DFT results

- Mo1 Re1 Te4, nanosheet, uniaxial strain of +2.4% parallel to the shortest primitive vector: GGA-PBEsol near-Fermi-level density of states (DOS, window half-width ≈ 0.2 eV) 0.393 states/eV per atom, elastic strain energy 5.038 meV/atom, 2D uniaxial stress σ (positive in tension) 1.976 N/m
- As2 Li5 N1 Zr1 (space group P4/mmm): DFT-LDA volume per atom 14.5 Å3/atom
- In1 P1: DFT-LDA Hill-averaged shear modulus G_H 33.91 GPa, isotropic Young's modulus in the Voigt–Reuss–Hill (VRH) scheme 87.80 GPa, elastic stiffness constant C11 100.3 GPa, elastic stiffness constant C12 56.72 GPa, elastic stiffness constant C44 45.62 GPa [measured: shear modulus = 34.3 GPa (isotropic average of measured elastic constants), Young's modulus = 89 GPa, C11 = 101.1 GPa (298 K), C12 = 58 GPa (zincblende), C44 = 44.2 GPa (zinc-blende, single crystal, 298 K, average of three measurements, ultrasound velocity)]
- theta-Al2O3 (space group C2/m), +1% biaxial strain in the (001) plane: GGA-PBEsol volume per atom 9.6 Å3/atom [measured: unstrained Al2O3 (C2/m): volume = 9.37 Å³/atom (diffraction)]
- Co1 Ir1 Ni1 Si6 (space group I4mm), biaxial ε_∥ = +3%, (001) plane: PW91 near-Fermi-level density of states (DOS, window half-width ≈ 0.2 eV) 0.289 states/eV per atom
- hcp Mg, pressurized to 1.5 GPa: GGA-PBEsol c-axis resistivity scaling figure of merit (ρ_0λ) 8.907 10⁻¹⁶ Ω m²
- CsCl-type TaW: GGA-PBEsol (remark: doubtful: it includes the strain energy of another functional's geometry) formation energy -0.09 eV atom⁻¹
- Mg1 Te1 (space group P6₃mc): PET-OMat-S (machine-learned potential) volume per atom 34.5 Å3/atom
- C12 Zr1 (space group Fm3̄m): RPBE near-Fermi-level density of states (DOS, window half-width ≈ 0.4 eV) 0.440 states/eV per atom
- orthorhombic LaVO₃, magnetic moments reversed on every other (001) plane: GGA-PBE near-Fermi-level density of states (DOS, window half-width ≈ 0.4 eV) 0.469 states/eV per atom, largest atomic spin magnetic moment 1.590 μB, energy relative to the ferromagnetically initialized configuration -23.79 meV per V atom [measured: LaVO3 (distorted perovskite, Pnma): ordered moment = 1.3 μB (for V, neutron scattering)]
- GeSiO4 (space group C2): GGA-PBEsol volume per atom 15.6 Å3/atom
- LaY2ScO6 (space group R3), -1% uniaxial strain along [11-20]: DFT-LDA elastic strain energy 0.830 meV/atom, σ_uniaxial (tensile > 0) -1.957 GPa
- C2 Hf1 Si1 (space group P6₃mc): GGA-PBEsol electron effective mass 0.31 m_0
- ordered Ta₀.₅Nb₀.₅C (space group P6̄): PET-OMat-S (machine-learned potential) formation energy -0.13 eV atom⁻¹
- S4 V1 W1 (space group Cm), at the lattice parameters of NbWS₄: PBE+D3(BJ) calculated E_gap 0.00 eV
- rock-salt AgCl (space group Fm-3m), +1.5% biaxial strain in the (110) plane: HSE06@PBE calculated E_gap 2.27 eV [measured: unstrained AgCl (rock-salt, Fm-3m): band gap = 3.2 eV (300 K, indirect)]
- orthorhombic CuSe: GGA-PBE volume per atom 20.1 Å3/atom [measured: CuSe (P63/mmc): volume = 19.31 Å³/atom (diffraction)]
- Ge1 Sb2 Se1 Te3, nanosheet: PW91 (remark: doubtful) electron affinity 4.95 eV
- Cd1 O3 Sn1 (space group C2/m): HSE06@PBE calculated smallest direct gap 2.036 eV [measured: Cd1 O3 Sn1 (Pnma): band gap = 3.0 eV (powder)]
- Ca1 Mg1 Se8 Te2 (space group I4̄): GGA-PBEsol volume per atom 25.6 Å3/atom
- Ge1 Li2 O6 W1 (space group P4/m): GGA-PBE calculated E_gap 1.75 eV
- Mg1 O2 Pt1 (space group R3̄m), +3% [112̄0] uniaxial strain: GGA-PBE c 18.33 Å, density ρ 8.850 g/cm3, ⟨d_NN⟩ 1.964 Å, minimum distance from Pt to its nearest neighbors 1.938 Å, longest Pt bond length in the first coordination shell 1.938 Å, mean strain normal to the load axis -0.875 %
- w-BN (space group P6₃mc), +1% [112̄0] uniaxial strain: GW (G0W0 from PBE) calculated E_gap 6.79 eV [measured: unstrained BN (phase not stated): band gap = 6.4 eV (300 K, indirect)]
- Cd5 S2 Se1 Te2 (space group R3m), biaxial ε_∥ = +1%, (0001) plane: Stillinger-Weber (force field) elastic strain energy 1.808 meV/atom, average in-plane stress (σ_xx + σ_yy)/2 (tensile > 0) 0.971 GPa